DFT results

With r²SCAN, we obtain for monoclinic Ga3In3P4Sb2 [Cm] a calculated VBM–CBM gap of 0.39 eV.
With PET-OMAD-S (machine-learned potential), we obtain for orthorhombic AgBaGaZn2 [Imm2] (under 1 GPa) a cell volume per atom of 21.5 Å³ per atom.
Calculations on Ti4GeSi7 [P4mm] (on the lattice of W4GeSi7) with LDA yield a density of states within about 0.4 eV of the Fermi energy of 0.888 states/eV per atom.
Calculations on tetragonal CsCuNa2O2 [I4/mmm] with optB88-vdW (remark: doubtful) yield an orientationally averaged effective hole mass (harmonic average) of 2.769 m0.
With PBEsol, we obtain for tetragonal I4MnRb2 [I4/mmm] ((001) in-plane biaxial strain of -2.25%) a cell volume per atom of 39.7 Å³ per atom.
With PBEsol, we obtain for rhombohedral cesium hexafluoroiodate(V) [R-3] (remark: without LO-TO splitting) a highest phonon wavenumber at q = 0 (without LO–TO splitting) of 557 cm-1.
With MS2, we obtain for CrAg3Te4 [P-43m] (remark: doubtful: it includes the strain energy of another functional's geometry) a formation energy from the elements of 0.02 eV atom⁻¹.
With HSE06, we obtain for AlB2-type magnesium diboride [P6/mmm] (+3% strain applied along the [11-20] axis) a calculated VBM–CBM gap of 0.00 eV. Experiment gives unstrained MgB2 (P6/mmm) a band gap of 0 eV (a metal, no gap).
Calculations on B2 IrAl [Pm-3m] (+2.25% biaxial strain in the (110) plane) with r²SCAN+rVV10 yield a density of states within about 0.2 eV of the Fermi energy of 0.299 states/eV per atom, a mean Fermi velocity ⟨vF⟩ of 3.563 10⁵ m/s, an E_strained − E_unstrained of 18.27 meV/atom and an average in-plane normal stress (+ tensile, − compressive) of 9.136 GPa.
Calculations on AuRhO2 [P63/mmc] with optB88-vdW yield a cell volume per atom of 13.0 Å³ per atom.
With revTPSS, we obtain for tetragonal Ca3SrZn2 [P4/mmm] a density of states within about 0.2 eV of the Fermi energy of 0.834 states/eV per atom.
Calculations on MoV2S6 [R-3] with rVV10 yield a bulk elastic modulus of 50 GPa.
Calculations on trigonal AsGa4P3 [P3m1] with PBEsol+D3(BJ) yield a cell volume per atom of 20.1 Å³ per atom.
With LDA, we obtain for orthorhombic GaMn6Si3Sn2 [Cmmm] (under 16 GPa) a net spin moment of 0.06 Bohr magnetons per atom.
Calculations on monoclinic CuGaO2 [C2/m] with r²SCAN yield a cell volume per atom of 11.0 Å³ per atom. Experimentally, CuGaO2 (R-3m) has a volume of 11.32 Å³/atom (diffraction).
With DSH+SOC, we obtain for Na2MgZnSTe2 [Cm] a calculated Eg^dir of 3.259 eV.